| Compound | Space group | Case | Theory | Remark | Result | experimental value |
|---|---|---|---|---|---|---|
| NbScPS₂ | R3m, rhombohedral | - | PBE+D3(BJ) | - | DOS within ~0.2 eV of EF 0.451 states/eV per atom | - |
| TaAgS₃ | Cmcm, orthorhombic | substitutional P on the S site (4-fold site), 5.56% P substitution | DFT (PBE) | - | lattice parameter along the a axis 3.382 Å; b 14.35 Å; lattice parameter c 7.756 Å; ⟨dNN⟩ (dopant site, 4-fold coordination) 2.492 Å; per-atom volume change ΔV/V0 -0.390 % | - |
| AlInS₃ | R3c, rhombohedral | - | HSEsol | - | calculated band-gap energy 2.62 eV | - |
| InBAl₈As₆Sb₄ | Pm, monoclinic | - | PW91 | doubtful: it includes the strain energy of another functional's geometry | excess enthalpy over a mechanical mixture of R3m BAl₄As₃Sb₂ and R3m InAl₄As₃Sb₂ -12.64 meV per atom | - |
| Li3Sb | Pm-3m | neutral Li vacancy (site 2 of 2), 32-atom cell | DFT (r2SCAN) | - | DOS within ~0.4 eV of EF 0.377 states/eV per atom | - |
| molybdomenite (PbSeO₃) | - | - | PBE0 | - | calculated maximum gap around the Fermi energy 4.683 eV; calculated gap between the highest occupied and lowest unoccupied levels 4.683 eV | band gap 3.17 eV |
| FeB-type NiY | Pnma, orthorhombic | - | DFT (PBEsol) | - | lattice parameter along the a axis 7.064 Å; b 4.058 Å; lattice parameter c 5.406 Å; density 6.327 g/cm^3; average nearest-neighbour interatomic distance 2.655 Å; closest atom–atom distance 2.471 Å | a = 7.12 Å (single crystal, single-crystal rotation and Weissenberg X-ray photographs, on the paper's own axes) |
| B2 AlRh | - | substitutional Ni on the Rh site, 1 out of 16 | r2SCAN+SOC | - | DOS within ~0.4 eV of EF 0.332 states/eV per atom | - |